formula	space group	case	theory	remark	result	experiment
MoCrIr6	P4/mmm, no. 123	uniaxial [100] strain of -3%	PBEsol+DMFT	-	largest lasting moment of a d shell in the paramagnet 1.610 μB; largest instantaneous moment of a d shell 2.516 μB; mass enhancement of the quasiparticles 2.016	-
Cs8SeSTe2	P2/m, no. 10	in the unit cell of Rb8SeSTe2	hybrid DFT (HSE06)	-	theoretical smallest direct gap 2.825 eV	-
InAg2Sn4	C2/m, no. 12	-	DFT-PBEsol	without LO-TO splitting	highest zone-center phonon frequency 138 cm-1	-
FeB2 (iron diboride)	P6/mmm, no. 191	-	vdW-DF2	doubtful: it relaxed to a cell whose proportions differ from the given one's by over 8%	volume 7.7 Å³/atom	volume 8.12 Å³/atom (diffraction)